With hybrid DFT (HSE06), we obtain for cubic GaRh₂Mn (Fm3̄m, no. 225) (+1.5% strain applied along the [001] axis) a volume of 14 Å^3/atom.
Calculations on orthorhombic GaInY₂N₄ (Amm2, no. 38) with optB88-vdW yield a volume of 16 Å^3/atom.
Calculations on trigonal IrRuMoO₆ (P3m1, no. 156) with PET-OMat-S (machine-learned potential) yield a volume of 10 Å^3/atom.
With PET-OMat-S (machine-learned potential), we obtain for hexagonal Ga₃NiSc₃Si₂ (P6̄2m, no. 189) a volume of 17 Å^3/atom.
With DFT (r2SCAN), we obtain for tetragonal AlSc₆N₇ (I4/mmm, no. 139) a volume of 11 Å^3/atom.
Calculations on tetragonal BeGeN₂ (I4̄2d, no. 122) (+2.4% biaxial strain parallel to (001)) with DFT (r2SCAN) yield a volume of 9 Å^3/atom.
Calculations on monoclinic AuAsTe₄ (C2/m, no. 12) (+1.5% strain applied along the [100] axis) with DFT (r2SCAN) yield a volume of 27 Å^3/atom.
With PET-OMat-S (machine-learned potential), we obtain for trigonal ScLiCs₂Cl₆ (P3̄m1, no. 164) a volume of 30 Å^3/atom. Experiment gives ScLiCs2Cl6 (R-3m) a volume of 27.66 Å³/atom (diffraction).
Calculations on SbTe5 (P2/m) with OFR2 yield a volume of 32 Å^3/atom.
With PET-OMAD-S+D3(BJ) (machine-learned potential), we obtain for tetragonal CdZn₂BeSe₄ (P4̄2m, no. 111) a volume of 21 Å^3/atom.
With HSE12s, we obtain for MnZnSi (I4/mmm) (remark: doubtful) a volume of 18 Å^3/atom.
Calculations on trigonal Cs₆Te₂SeS (P3, no. 143) with PET-MAD-S 1.6 (machine-learned potential) yield a volume of 47 Å^3/atom.